First-principles data

With optPBE-vdW, we obtain for Na2TlPBr6 in R-3 a mh* (harmonic average over directions) of 0.444 m₀.
Calculations on AlAuSSe in #6 with rVV10 yield a ΔHf of -0.4 eV per atom.
Calculations on SnNi in #194 (on the lattice of AuSn) with MACE-MPA-0 (machine-learned potential) (remark: without LO-TO splitting) yield a highest Γ-point phonon frequency of 90 cm⁻¹.
With BEEF-vdW, we obtain for In2Co in #123 a volume of 20 Å^3/atom. Measurements on In2Co (Fddd) find a volume of 18.46 Å³/atom (diffraction).
With PBEsol, we obtain for Al3NPAs in #156 a GH of 38.25 GPa, a Hill-averaged Young's modulus of 101.0 GPa, a stiffness matrix element C11 of 135.3 GPa, a stiffness matrix element C12 of 69.38 GPa, a stiffness matrix element C13 of 57.36 GPa and a stiffness matrix element C33 of 210.8 GPa.
Calculations on SnHgAg2S4 in #121 (-0.5% uniaxial strain along [001]) with r2SCAN+SOC yield a calculated lowest direct band-gap energy E_dir of 0.264 eV. As measured, unstrained SnHgAg2S4 (wurtzite-stannite, Pmn21) has a band gap of 1.32 eV.
Calculations on Cs2AgAs in Cmcm (+4.5% biaxial strain in the (001) plane) with WC yield a calculated E_gap of 0.9 eV.
Calculations on Al3As2Sb in #156 with SCAN+rVV10 yield a mh* (harmonic average over directions) of 0.246 m₀.
Calculations on AlCuRh2 in #99 with r²SCAN yield a calculated E_gap of 0.0 eV.
With rMS-RPBEl, we obtain for ZnMg3O4 in #123 a volume of 10 Å^3/atom.
Calculations on Mg2Ge2P3As in #5 with WC yield a volume of 23 Å^3/atom.
Calculations on AgLaOSe in #129 with MS1 yield a ΔHf of -2.1 eV per atom.
With PBEsol, we obtain for Mg3Cd2S2Te3 in #160 a volume of 29 Å^3/atom.
With PET-OMAD-S+D3(BJ) (machine-learned potential), we obtain for ZnCdMg2Se4 in #121 a stiffness matrix element C44 of 20.59 GPa, a Voigt-Reuss-Hill Poisson ratio ν_VRH of 0.375, an isotropic aggregate VP of 4.040 km s⁻¹, a polycrystalline transverse sound velocity of 1.808 km s⁻¹ and an elastic-constant Debye temperature TD of 208.3 K.
Calculations on V2Mg3O8 in #64 (+1.5% biaxial strain in the (100) plane) with MACE-MPA-0 (machine-learned potential) yield a total energy per atom referenced to zero strain of 3.710 meV per atom and an average in-plane stress (tensile positive) of 3.404 GPa.
With HSE06, we obtain for MoNb2O8 in #1 (+2.4% biaxial strain in the (001) plane) a calculated E_gap of 3.6 eV.